Computed values

With GGA-PBEsol, we obtain for Sn2SSe [R-3m] (at 0.5 GPa) (remark: without LO-TO splitting) a highest Γ-point phonon frequency of 184 cm-1.
With PBE+D3(BJ), we obtain for trigonal Se [P3221] (uniaxially strained by -1.5% along [11-20]) (remark: without LO-TO splitting) a highest Γ-point phonon frequency of 203 cm-1. Experiment gives unstrained Se (chain-structured selenium, P3121) a highest zone-centre phonon of 236 cm⁻¹ (powder, Raman spectroscopy).